DFT results

Task: estimate the GGA-PBE result for WMo [Cmmm] (+1.6% uniaxial strain along [001]).
Answer: longest distance from Mo to its first shell of neighbours 2.772 Å and mean transverse strain -0.483 %

Q: What does rev-vdW-DF2 give for aluminium phosphide [P63/mmc] (under an applied pressure of 3 GPa)?
A: The lattice constant a is 3.918 Å, the lattice constant c is 6.448 Å, the density is 2.245 g/cm³, the mean distance to the nearest neighbour is 2.262 Å and the mean distance from the Al site to its 3 nearest neighbours is 2.262 Å.
Measurements on AlP (F-43m) at ambient pressure find a density of 2.42 g/cm³.

Task: estimate the r²SCAN result for SnGeSi2O8 [P3] (+0.8% biaxial strain in the (0001) plane).
Answer: electron effective mass 0.64 electron masses

Q: What does GGA-PBE give for Al4Fe15Ti [P4/mmm]?
A: The formation energy is -0.18 eV per atom.

Task: estimate the PBE+U result for MnCr5O12 [C2].
Answer: largest spin moment on one atom 4.070 μB

Task: estimate the GGA-PBEsol result for NiIrLu2 [Fm-3m] (at the lattice parameters of Dy2IrNi).
Answer: density of states within about 0.2 eV of the Fermi level 0.506 states/eV per atom, mean Fermi velocity 6.257 10⁵ m/s and largest spin moment on one atom 0.000 μB

Task: estimate the GGA-PBEsol result for WC-type molybdenum monophosphide (-3% axial strain in the [11-20] direction).
Answer: volume 13.9 Å³ per atom
In experiments on unstrained MoP (P-6m2), the volume is 14.35 Å³/atom (diffraction).

Task: estimate the WC result for ordered Zr0.5Ti0.5H2 [C2/m].
Answer: density of states at the Fermi level 0.309 states/eV per atom

Task: estimate the PBE+U result for CoCu2F6 [P-3m1].
Answer: magnetic moment 0.56 μB per atom

Q: What does GGA-PBEsol give for NbCrS4 [Cmmm]?
A: The formation energy is -0.74 eV per atom.

Q: What does SevenNet-l3i5 (machine-learned potential) give for SnRuSr2O6 [C2/m]?
A: The shear modulus (Hill average) is 47.41 GPa and the Young's modulus (Hill average) is 129.2 GPa.

Task: estimate the GGA-PBE result for CoPdSi4 [R-3m].
Answer: density of states within about 0.2 eV of the Fermi level 0.189 states/eV per atom